Task: estimate the r2SCAN result for BeCdHgS₃ (Cm).
Answer: calculated direct band gap 1.487 eV

Task: estimate the revPBE0 result for ordered In₀.₂Ga₀.₈P (Cm) (on the lattice of InGa4As5).
Answer: calculated direct band gap 2.038 eV

Q: What does SCAN0 give for Sr₃Mg₂Ag₂Bi₄ (P3̄m1) (+2.4% biaxial strain in the (0001) plane, other dimensions held)?
A: The calculated direct band gap is 0.597 eV.

Task: estimate the DD-r²SCANH result for tungsten thiotetrabromide (P1̄) (at 0.5 GPa).
Answer: calculated direct band gap 2.777 eV

Q: What does B1WC give for As₄SeO₇ (P1̄)?
A: The calculated direct band gap is 3.640 eV.

Q: What does TPSS give for La6BiSbO6 (Cm)?
A: The calculated direct band gap is 0.651 eV.

Task: estimate the HSE06+D3(BJ) result for C₆Cl₂N₂S₄ (P2₁/c).
Answer: calculated direct band gap 1.404 eV

Task: estimate the HSE06 result for Ta₄Ir₅P₅ (I4̄).
Answer: calculated direct band gap 1.745 eV

Q: What does r2SCAN give for cadmium diarsenide (I4₁22)?
A: The calculated direct band gap is 1.168 eV.

Q: What does HSE06 give for RbInAsH (P6₃mc)?
A: The calculated direct band gap is 1.505 eV, the Voigt–Reuss–Hill shear modulus is 19.09 GPa, the Young's modulus (Voigt–Reuss–Hill average) is 47.00 GPa, the elastic stiffness coefficient c11 is 67.15 GPa, the elastic stiffness coefficient c12 is 24.46 GPa and the elastic stiffness coefficient c13 is 14.36 GPa.

Q: What does GW (G₀W₀@r²SCAN) give for carbon tetrafluoride phase II (+1.5% biaxial strain in the (001) plane, other dimensions held)?
A: The calculated direct band gap is 14.64 eV.

Q: What does r2SCAN give for α-vanadium pentoxide?
A: The calculated direct band gap is 2.562 eV.
Measurements on V2O5 (Pmmn) find a smallest direct gap of 2.3 eV (powder, diffuse reflectance).

Task: estimate the HSE06 result for PdSnTeSe₃ (P2₁) (+2% uniaxial strain along [010]).
Answer: calculated direct band gap 0.886 eV

Q: What does HSE06 give for Pb7Se3Te4 (R-3m) (R-3m order with 29% unlike pairs)?
A: The calculated direct band gap is 1.020 eV.

Task: estimate the r2SCAN result for ordered Si₀.₅Sn₀.₅ (I4̄) (+1.6% biaxial strain in the (001) plane).
Answer: calculated direct band gap 0.908 eV

Q: What does DD-RSH-CAM give for Pb2GeO4 (I4/mmm) (on the lattice of Ca2GeO4)?
A: The calculated direct band gap is 3.448 eV and the median ħω of optical transitions is 7.822 eV.

Task: estimate the HSE06 result for Pb₄SnS₃Se₂ (I4/mmm) (+2% uniaxial strain along [110]).
Answer: calculated direct band gap 0.543 eV, strain-induced change in total energy 3.926 meV/atom and uniaxial stress (+ tensile, − compressive) 2.266 GPa

Q: What does optPBE-vdW give for HfPt₂Se₆ (C2/m)?
A: The calculated direct band gap is 0.787 eV.

Q: What does r²SCANh give for SnBiSe3 (R-3) (-0.8% biaxial strain in the (0001) plane)?
A: The calculated direct band gap is 0.874 eV.

Q: What does r²SCAN+D4 give for B₄P₃Bi (I4̄2m)?
A: The calculated direct band gap is 1.205 eV.

Task: estimate the B3PW91 result for ordered Ga₀.₂Al₀.₈As (I4̄m2) (+2% uniaxial strain along [110]).
Answer: calculated direct band gap 2.428 eV

Q: What does LDA give for ScGe₂SbTe₅ (P3m1) (+1% biaxial strain in the (0001) plane)?
A: The calculated direct band gap is 0.429 eV.

Task: estimate the HSE06 result for SbAs₃Te₆ (P2₁/m) (+3.6% biaxial strain in the (001) plane).
Answer: calculated direct band gap 0.735 eV, strain-induced change in total energy 9.771 meV/atom and mean in-plane stress σ∥ (positive = tensile) 1.329 GPa

Q: What does GLLB-SC give for ordered W₀.₅Mo₀.₅S₁.₂₅Te₀.₇₅ (P3m1) (-2.4% uniaxial strain along [11-20], other dimensions held)?
A: The calculated direct band gap is 0.835 eV.